DFT results

formula	space group	case	functional	remark	energy of formation [eV/atom]	experiment
alpha-CdSO₄	-	-	PBE+D3	-	-1.34	formation enthalpy -933.5 kJ/mol (298 K)
ordered Mo₀.₅W₀.₅O₃	P4mm, tetragonal	-	rSCAN	doubtful: it includes the strain energy of another functional's geometry	-2.18	-
RuRh	R3̄m, rhombohedral	-	PBE	-	0.05	-
Ni₂CuZn	Fm3̄m, cubic	-	PET-OMat-S (machine-learned potential)	-	-0.12	-
BiSbSeTe2	Pm	-	PBE+D3(BJ)	-	-0.23	-
RbAlHf₂SO₅	Pmmm, orthorhombic	-	PBE	-	-2.48	-
HfTi₂N₃	R32, rhombohedral	-	MS2	doubtful: it includes the strain energy of another functional's geometry	-1.47	-
defect stannite ZnIn₂Se₄	-	-	PBE	doubtful: it includes the strain energy of another functional's geometry	-0.60	-
MgHg4S5	I-4m2	-	MACE-MPA-0 (machine-learned potential)	-	-0.39	-
In₂Ga₂AsSb₃	Amm2, orthorhombic	-	PBEsol	-	-0.10	-
Sn₄Se₂TeS	C2/m, monoclinic	-	LDA	doubtful: it includes the strain energy of another functional's geometry	-0.40	-
NaNbO₃	R3c, rhombohedral	-	PBEsol	doubtful: it includes the strain energy of another functional's geometry	-2.48	NaNbO3 (orthorhombic perovskite, Pbcm): formation enthalpy -1299 kJ/mol (powder, 298 K, oxide melt solution calorimetry with thermochemical cycle)
HfZr3Se7S	C2	-	r2SCAN	-	-1.47	-
CdHgAsI	R3m	-	vdW-DF-cx	doubtful: it includes the strain energy of another functional's geometry	-0.27	-
ordered Hf₀.₅Ti₀.₅Si₂	P2/c, monoclinic	-	PET-OMAD-S (machine-learned potential)	-	-0.63	-
Hf₂ZrNbO₈	C222, orthorhombic	-	SevenNet-l3i5 (machine-learned potential)	-	-3.18	-
WS₂	Pmn2₁, orthorhombic	two-dimensional (2D) nanosheet, number of layers: 1	PBE+D3(BJ)	-	-0.66	-
Mo2Cr2CN3	P3m1	-	LDA	-	-0.70	-
HfZrNb₂O₈	I4̄2m, tetragonal	-	PBE	doubtful: it includes the strain energy of another functional's geometry	-2.87	-
ordered Mg₀.₅Zn₀.₅Se	R3m, rhombohedral	-	PBEsol+D3(BJ)	doubtful: it includes the strain energy of another functional's geometry	-0.87	-
InGa2Al2As5	R3m	-	PET-OMAD-S (machine-learned potential)	-	-0.32	-
FeCoNi₂	P4mm, tetragonal	-	PET-OMat-S (machine-learned potential)	-	-0.02	-
Ga₂Al₃InP₄As₂	Cm, monoclinic	-	PBE	doubtful: it includes the strain energy of another functional's geometry	-0.44	-
Ti₃Co₂NiSi₃	Amm2, orthorhombic	-	MACE-MPA-0 (machine-learned potential)	-	-0.80	-
TaPb₂SiGe₄	P4̄2m, tetragonal	-	PBEsol	-	0.49	-
ordered W₀.₅Mo₀.₅Si₂	P2, monoclinic	-	PBE	-	-0.37	-
Y₃AgAu₂Mg₃	Amm2, orthorhombic	-	r2SCAN	-	-0.35	-
CsICl₂	R3̄m, rhombohedral	-	LDA	-	-1.45	formation enthalpy -511 kJ/mol (powder, reaction calorimetry with aqueous silver nitrate)
MgZn₂O₃	Cm, monoclinic	-	LDA	doubtful: it includes the strain energy of another functional's geometry	-2.12	-
Ti₄N₄SO	Cm, monoclinic	-	PBEsol	doubtful: it includes the strain energy of another functional's geometry	-1.55	-
TiSSe	P6₃mc, hexagonal	-	PET-OMat-S (machine-learned potential)	doubtful: it includes the strain energy of another functional's geometry	-1.18	-
Hf₂ZrCN₂	P3̄m1, trigonal	-	PET-OMat-S (machine-learned potential)	-	-1.58	-